{"formula": "La-doped polar orthorhombic HfO2 (Pca2₁) with La on 6.25% of cation sites and charge-compensating vacancies on 1.56% of O sites", "case": "(001) thin film under +1% biaxial strain, one quasirandom Hf30La2O63 supercell", "xc": "PBEsol", "remark": "not checked against measurements", "a-axis length [Å]": 5.312, "unit-cell dimension along the b axis [Å]": 5.094, "c lattice parameter [Å]": 5.057}
{"formula": "wurtzite GaN with Zn on 12.5% of the cation sites and compensating vacancies on 4.17% of the N sites", "case": "0 GPa, Ga42Zn6N46 quasirandom supercell, single configuration", "xc": "r2SCAN+rVV10", "remark": "not checked against measurements", "a-axis length [Å]": 3.196, "c lattice parameter [Å]": 5.203}
{"formula": "La-doped polar orthorhombic Hf0.5Zr0.5O2 (Pca2₁) with La on 6.25% of cation sites and charge-compensating vacancies on 1.56% of O sites", "case": "(001) thin film under 0% biaxial strain, one quasirandom Hf15Zr15La2O63 supercell", "xc": "r2SCAN+rVV10", "remark": "not checked against measurements", "a-axis length [Å]": 5.281, "unit-cell dimension along the b axis [Å]": 5.066, "c lattice parameter [Å]": 5.109}
{"formula": "wurtzite AlN with B on 4.17% of the cation sites and Lu on 4.17% of the cation sites", "case": "stress-free, one quasi-random Al44B2Lu2N48 cell", "xc": "HSE06", "remark": "not checked against measurements", "a-axis length [Å]": 3.108, "c lattice parameter [Å]": 4.964}
{"formula": "LiPd2Sn", "sg": "Fm-3m", "measured": "a = 6.264 Å (Heusler L21, 300 K, powder XRD)", "xc": "r2SCAN", "remark": "the lattice has imaginary phonons at 295 K in one or more functionals", "unit cell dimension a [Å]": 6.2938}
{"formula": "wurtzite AlN alloyed with B and Y at 12.5% and 12.5% of the cation sites, respectively", "case": "0 GPa, Al36B6Y6N48 quasirandom supercell, single configuration", "xc": "r2SCAN+rVV10", "remark": "not checked against measurements", "a-axis length [Å]": 3.163, "c lattice parameter [Å]": 4.990}
{"formula": "rs-Al0.75Sc0.25N doped with 12.5 cat.% Zn and compensated by V_N on 4.17% of the N sites", "case": "0 GPa, Al30Sc12Zn6N46 quasirandom supercell, single configuration", "xc": "LDA", "remark": "not checked against measurements", "a-axis length [Å]": 4.169}
{"formula": "Sc-doped polar orthorhombic Hf0.25Zr0.75O2 (Pca2₁) with Sc on 6.25% of cation sites and charge-compensating vacancies on 1.56% of O sites", "case": "0 GPa, Zr23Hf7Sc2O63 quasirandom supercell, single configuration", "xc": "HSE06", "remark": "not checked against measurements", "a-axis length [Å]": 5.253, "unit-cell dimension along the b axis [Å]": 5.052, "c lattice parameter [Å]": 5.087}
{"formula": "LiPd2Tl", "sg": "I4/mmm", "measured": "a = 4.137, c = 7.318 Å (ternary variant of Al3Ti type)", "xc": "PBEsol", "unit cell dimension a [Å]": 4.109, "unit-cell parameter c [Å]": 7.462}
{"formula": "superlattice of alternating rutile TiO2 and GeO2 layers in the (110) orientation", "case": "2 and 2 cation planes in turn, stress-free, space group Pmma, the ideal rutile cell's axes a ≤ b", "xc": "r2SCAN+rVV10", "remark": "not checked against measurements", "unit-cell dimension a [Å]": 4.503, "length of lattice vector b [Å]": 4.503, "unit cell parameter c [Å]": 2.910, "V/Z [Å³]": 29.50}
{"formula": "tetragonal yttrium dicarbide", "sg": "I4/mmm", "measured": "a = 3.661, c = 6.173 Å", "xc": "r2SCAN", "unit cell dimension a [Å]": 3.676, "unit-cell parameter c [Å]": 6.184}
{"formula": "polar orthorhombic (Pca21) Hf0.5Zr0.5O2 with Sc on 6.25% of the cation sites and compensating vacancies on 1.56% of the O sites", "case": "stress-free, one quasi-random Hf15Zr15Sc2O63 cell", "xc": "LDA", "remark": "not checked against measurements", "a-axis length [Å]": 5.187, "unit-cell dimension along the b axis [Å]": 4.996, "c lattice parameter [Å]": 5.024}
{"formula": "Sr-doped polar orthorhombic ZrO2 (Pca2₁) with Sr on 3.12% of cation sites and charge-compensating vacancies on 1.56% of O sites", "case": "(111) thin film under -2% biaxial strain, one quasirandom Zr31SrO63 supercell", "xc": "LDA", "remark": "not checked against measurements", "a-axis length [Å]": 5.180, "unit-cell dimension along the b axis [Å]": 4.987, "c lattice parameter [Å]": 5.020}
{"formula": "Tb-doped polar orthorhombic HfO2 (Pca2₁) with Tb on 12.5% of cation sites and charge-compensating vacancies on 3.12% of O sites", "case": "0 GPa, Hf28Tb4O62 quasirandom supercell, single configuration", "xc": "PBEsol", "remark": "not checked against measurements", "a-axis length [Å]": 5.247, "unit-cell dimension along the b axis [Å]": 5.060, "c lattice parameter [Å]": 5.111}
{"formula": "Mo3Te3Tl", "sg": "P63/m", "measured": "a = 9.434 Å", "xc": "r2SCAN", "remark": "without dispersion, so weakly bound layers or chains may lie too far apart", "unit cell dimension a [Å]": 9.703, "unit-cell parameter c [Å]": 4.593}
{"formula": "perovskite BaTiO3 with 4 Zr for Ti in 8 formula units", "case": "one quasi-random cell, stress-free, space group Cc, pseudocubic axes a ≤ b ≤ c", "xc": "r2SCAN+rVV10", "remark": "not checked against measurements", "unit-cell dimension a [Å]": 4.103, "length of lattice vector b [Å]": 4.108, "unit cell parameter c [Å]": 4.108, "V/Z [Å³]": 69.22, "mean octahedron–anion–octahedron bond angle [°]": 175.4, "largest departure of a unit-cell angle from 90° [°]": 0.1}